We ran PET-MAD-S 1.6 (machine-learned potential) on WCrLa4O12 in Amm2 and found that its maximum phonon frequency at Γ (simulation cell) is 988.5 1/cm. When a neutral vacancy on the P sublattice in B3PSb2 in P3m1 (biaxial ε∥ = +1% in (0001) ({111} in cubic indices), 54 atoms/cell) is calculated with DFT (r2SCAN), the total magnetic moment per cell is 1 μ_B and the maximum site-projected spin moment is 0.235 μ_B. We ran DFT (LDA) on a (100)-cut slab of Ti2SiGe (about 7 Å thick, orientation given in the ordered crystal's axes, with vanadium in place of the outermost titanium) and found that its net magnetization is 0.2 μB per atom. We ran DFT (PBE) on thortveitite-type Y2Si2O7(110) (film 16.3 angstroms in thickness) and found that its E_vac − E_VBM is 6.3 eV. When a neutral vacancy on the Sb sublattice (site 5 of 7) in Al3Ga4Sb7 in Cm (42-atom host supercell, chemical potentials taken from the elemental phases) is calculated with DFT (PBE) (remark: doubtful: it includes the strain energy of another functional's geometry), the ΔEf is 2.2 eV. We ran DFT (PBEsol) on orthorhombic Mo2C(001) (film 5.2 angstroms in thickness) and found that its work function φ is 3.8 eV. As measured, Mo2C (phase not stated) has a work function of 4.74 eV. We ran DFT (LDA) on PtRh(101) in P4/mmm (film 6.8 angstroms in thickness) (remark: doubtful: it includes the strain energy of another functional's geometry) and found that its surface energy is 2.4 J/m². We ran WC on a neutral Li interstitial defect in AlGaInAs3 in Imm2 (30-atom host supercell, chemical potentials taken from the elemental phases) (remark: doubtful: it includes the strain energy of another functional's geometry) and found that its ΔEf is 0.2 eV. We ran PBE+D3(BJ) on a P-on-Se substitution (site 4 of 4) in TaSSe in P3m1 (1/12 substitution) (remark: doubtful) and found that its density of electronic states g(E) within roughly 0.4 eV on either side of the Fermi level is 0.647 states/eV per atom. We ran DFT (PBE) on SnZr2SiO8 in I-4m2 and found that its volume per atom is 12 A^3/atom. We ran DFT (PBE) on Os2MgLiO6 in R32 (remark: doubtful: the cell and its end members may not have kept one structure) and found that its excess enthalpy over a mechanical mixture of R-3c LiOsO3 and R-3c MgOsO3 is -7.799 meV per atom. When a (110)-cut slab of ScYN2 (roughly 10 Å in thickness, corresponding to a {100} face of the cubic parent) is calculated with DFT (LDA) (remark: doubtful: the gap is so narrow that the bands may be crossed or inverted), the calculated Eg (direct) is 0.021 eV. We ran PBE+D3(BJ) on c-BP and found that its volume per atom is 12 A^3/atom. Measurements on it find a volume of 11.77 Å³/atom (diffraction). We ran PBE+D4 on BAlN2(11-20) in P3m1 (film 7.1 angstroms in thickness) and found that its E_vac − E_CBM is 2.5 eV. We ran HSE06@PBE on the (001) surface of rutile HfO2 in P42/mnm (6.4 Å film) and found that its calculated Eg (direct) is 5.774 eV. As measured, bulk HfO2 (phase not stated) has a smallest direct gap of 5.9 eV. We ran DFT (PBEsol) on the (010) surface of TaW in Cmmm (18.5 Å film) and found that its density of electronic states g(E) within roughly 0.2 eV on either side of the Fermi level is 0.810 states/eV per atom. When TiZrSi2(010) in Pmc2_1 (film 5.1 angstroms in thickness) is calculated with DFT (PBE), the density of electronic states g(E) within roughly 0.2 eV on either side of the Fermi level is 1.183 states/eV per atom. When the (100) surface of Sb2Te3 in Immm (8.6 Å film) is calculated with DFT (PBEsol), the average nearest-neighbor distance is 2.915 Å, the slab thickness between the outermost nuclei is 7.257 Å and the shortest interatomic contact is 2.783 Å. When a neutral vacancy on the In sublattice in AuCu3-type In3Y (cell size N_atoms = 32) is calculated with DFT (r2SCAN), the average nearest-neighbor outward relaxation at the defect site is -0.049 Å and the max. displacement of host atoms is 0.095 Å. When neutral Bi on the Sb site (site 1 of 3) in BiSb3Te6 in Cm (cell size N_atoms = 30) is calculated with PBE+D3(BJ), the average nearest-neighbor outward relaxation at the defect site is 0.052 Å and the max. displacement of host atoms is 0.070 Å. When a sheet of Ge5SiAsP5 in Cm (1 layer) is calculated with PBE+D3(BJ), the energy of cleavage is 0.5 J/m². When NiBaS2 in P4/nmm is calculated with DFT (PBE), the density of electronic states g(E) within roughly 0.2 eV on either side of the Fermi level is 0.500 states/eV per atom. We ran PW91 on a Ge-on-Si substitution (next to 2 Ni) in Ni2Hf3Si3 in Cmcm (with 16.7% germanium) and found that its density of electronic states g(E) within roughly 0.4 eV on either side of the Fermi level is 0.469 states/eV per atom. We ran DFT (PBEsol) on Ca2BaSb2(11-20) in P-3m1 (film 7.6 angstroms in thickness) (remark: doubtful: it includes the strain energy of another functional's geometry) and found that its surface energy is 0.7 J/m². When SnPbSr6O2 in P4/mmm is calculated with DFT (LDA), the volume per atom is 26 A^3/atom. When Mn2Sb(100) in P4/nmm (film 9.7 angstroms in thickness) is calculated with PET-OMat-S (machine-learned potential) (remark: not the ground state; doubtful: the cells may differ in a second way, such as a distortion that only some of them made, so their differences needn't come from the stated change), the surface energy is 1.1 J/m². When rhombohedral In2ZnS4 is calculated with r2SCAN+D3(BJ), the lattice parameter a is 3.874 Å and the unit-cell edge length c is 36.63 Å. As measured, it has a = 3.85, c = 37.1 Å (In2ZnS4 type, rhombohedral (hR7)). We ran PET-OMat-S (machine-learned potential) on Bi2Pt2ScY in P-4m2 and found that its maximum phonon frequency at Γ (simulation cell) is 205.8 1/cm and its excess enthalpy over a mechanical mixture of F-43m YPtBi and F-43m ScPtBi is 7.961 meV per atom. When a (0001)-cut slab of Sb (approximately 15 Å thick, with As on the outermost Sb sites) is calculated with hybrid DFT (HSE06), the calculated energy gap is 0.0 eV. We ran DFT (r2SCAN) on AgAu2Zr5Hf in Fmm2 and found that its ΔEf is -0.4 eV atom⁻¹. We ran EAM (force field) on hcp Ag(0001) in P6_3/mmc (film 14.5 angstroms in thickness) and found that its surface energy is 0.9 J/m². In experiments on Ag (Fm-3m), the mean surface energy is 1.1 J/m². When a Cl-on-S substitution (next to 3 In) in GaInSSe in P3m1 (1/8 substitution) is calculated with revPBE+D3(BJ) (remark: doubtful: the moment doesn't fit the electron count, so bands are partly filled on this k-mesh), the total magnetic moment per cell is 0.556 μ_B and the maximum site-projected spin moment is 0.132 μ_B.